- K₃NbO₄ (I4/mmm, No. 139): MACE-MPA-0 (machine-learned potential) shear modulus (Hill average) 36.36 GPa, Young's modulus (Hill average) 92.09 GPa, elastic constant C11 143.4 GPa, elastic constant C12 42.61 GPa, elastic constant C13 40.58 GPa, elastic constant C33 79.91 GPa
- GaAl3N4 (R-3m), -3% biaxial strain in the (0001) plane, other dimensions held: MN15 calculated band gap 7.1 eV [experiment: GaAl3N4 (alloy, P63mc): band gap 5.2 eV (film, doped, 295 K, photoluminescence)]
- Cs₃FBr₂ (P3̄m1, No. 164): SevenNet-0 (machine-learned potential) volume 42 Å³ per atom
- SrAu2GeS2Se2 (C2), on the lattice of SrAg2GeS2Se2: PBEsol lowest optical phonon at the zone centre (negative if imaginary) 12.88 cm⁻¹
- RbKMg2Sb2 (P4mm): HSE06 calculated smallest direct gap 1.796 eV
- SrPdZnGa (R3m, No. 160): r²SCAN resistivity at 300 K 27 μΩ cm
- In₄AlSb₅ (I4̄m2, No. 119): r²SCAN formation energy -0.2 eV per atom
- GaAlB₂Sb₄ (Amm2, No. 38): SevenNet-l3i5 (machine-learned potential) (remark: without LO-TO splitting) highest zone-center phonon frequency 425 cm⁻¹
- LaHgHfBi₃ (P2₁/m, No. 11): optB86b-vdW density of states within about 0.4 eV of the Fermi level 0.403 states/eV per atom
- WPt2Cu (P4/mmm), +0.75% biaxial strain in the (100) plane: r2SCAN+SOC density of states within about 0.2 eV of the Fermi level 0.436 states/eV per atom, mean Fermi velocity 5.494 10⁵ m/s, energy relative to the unstrained cell 2.302 meV/atom, mean in-plane stress, positive in tension 3.297 GPa
- LiAg2Si (Fm-3m): PET-OMat-S (machine-learned potential) volume 16 Å³ per atom
- alpha-cristobalite silica (P4₁2₁2, No. 92), biaxial ε∥ = +2%, (110) plane: Tersoff (force field) energy relative to the unstrained cell 2.657 meV/atom, mean in-plane stress, positive in tension 1.413 GPa
- RbAuO₂ (Cmcm, No. 63): HSE06+BSE binding energy of the lowest direct exciton 2.369 eV
- BeHg₂Zn₂Se₅ (I4̄m2, No. 119), -1.2% uniaxial strain parallel to [100]: HSE06 calculated band gap 1.3 eV
- Ag₂HgBr₂I₂ (P1, No. 1), biaxial ε∥ = -0.75%, (010) plane: AM05 volume 35 Å³ per atom
- Ta₂CrMn₃ (R3̄m, No. 166): PBEsol bulk modulus 249 GPa